First-principles data

Crystal & Space group & Case & Theory & Remark & Volume per atom [A^3/atom] & measured \\
\hline
TiNiCuSi$_2$ & I$\bar{4}$m2 & - & r²SCAN & - & 13.0 & - \\
Pb$_7$C$_3$ & Imm2 & - & r²SCAN+rVV10+SOC & - & 25.6 & - \\
titanium(IV) selenide (TiSe$_2$) & Pbcn & -2.4% biaxial strain in the (001) plane & GFN1-xTB (tight binding) & doubtful: it relaxed to a cell whose proportions differ from the given one's by over 8% & 19.3 & unstrained TiSe2 (P-3m1): volume = 21.60 Å³/atom (diffraction) \\
PbB$_2$HfSe$_6$ & R$\bar{3}$ & - & PBEsol & - & 24.6 & - \\
α-Al$_4$SiC$_4$ & - & - & PET-OMat-S+D3(BJ) (machine-learned potential) & - & 11.1 & volume = 11.20 Å³/atom (298 K, diffraction) \\
CdHg4Se5 & I-4 & - & N12 & - & 29.4 & - \\
MgAuZn$_2$ & P4/mmm & - & r²SCAN & - & 15.9 & - \\
AgCuAl & Cc & - & r²SCAN & - & 14.4 & - \\
Zr$_3$S$_2$Se$_4$ & P$\bar{3}$m1 & - & rVV10 & - & 25.1 & - \\
Cd4SnS5 & I4/mmm & at 2 GPa & PET-OMAD-S (machine-learned potential) & - & 19.9 & - \\
RuRh$_2$Pt & I$\bar{4}$m2 & - & SevenNet-l3i5 (machine-learned potential) & - & 14.6 & - \\
CsCaP & P$\bar{6}$2m & - & r²SCAN & - & 33.2 & - \\
platinum (Pt) & R$\bar{3}$m & - & PET-OMat-S (machine-learned potential) & - & 15.7 & Pt (Fm-3m): volume = 15.08 Å³/atom (diffraction) \\
In4GaP4Sb & Imm2 & at 1.5 GPa & HSE06 & - & 25.7 & - \\
InAl$_3$As$_2$Sb$_2$ & R3m & at 1.5 GPa & HSE06 & - & 26.8 & - \\
SnPbGe$_2$Te$_6$ & P312 & - & vdW-DF3-opt2 & - & 32.2 & - \\
coesite (silicon dioxide) & - & - & PET-OMat-S+D3(BJ) (machine-learned potential) & - & 11.6 & volume = 11.45 Å³/atom (diffraction) \\
Ba2AlIn3Se4Te4 & Pm & - & PBEsol & - & 33.3 & - \\
ZnCrF$_6$ & R$\bar{3}$ & - & HSE06 & - & 12.9 & - \\
SrAgSCl & P4/nmm & -1.2% uniaxial strain along [001] & PET-MAD-S 1.6 (machine-learned potential) & - & 23.0 & - \\
NiAg$_2$In & I4/mmm & - & HSE06 & - & 16.6 & - \\
MgCd$_3$SeTe$_3$ & Pmm2 & - & LDA & - & 30.8 & - \\
Cd$_4$PbS$_3$Se$_2$ & Imm2 & - & PET-OMat-S+D3(BJ) (machine-learned potential) & - & 28.5 & - \\
BaSrCa4La2Ni2 & I4/mmm & - & AM05 & - & 34.4 & - \\
Mg2BN2Br & C2/c & - & WC & - & 15.4 & - \\
MnCuAl$_2$ & P4/mmm & - & PBEsol & - & 12.7 & - \\
W2IrCuAl2 & F222 & - & HSE06 & - & 14.9 & - \\
Au$_3$Ag$_2$ & C2/m & at 8 GPa & WC & - & 16.4 & - \\
dicopper oxide (Cu$_2$O) & Pn$\bar{3}$m & +2.25% uniaxial strain along [111] & optB88-vdW & - & 13.2 & unstrained Cu2O (Pn-3m): volume = 12.96 Å³/atom (diffraction) \\
Ga$_2$GeTe & I$\bar{4}$2d & +2% biaxial strain in the (001) plane & PBEsol & - & 26.8 & - \\
Sc4Sb3Se & Cmmm & - & MACE-MPA-0 (machine-learned potential) & - & 24.4 & - \\
Fe$_6$Co$_2$NiPd$_3$ & C2/m & - & EAM (force field) & - & 12.5 & - \\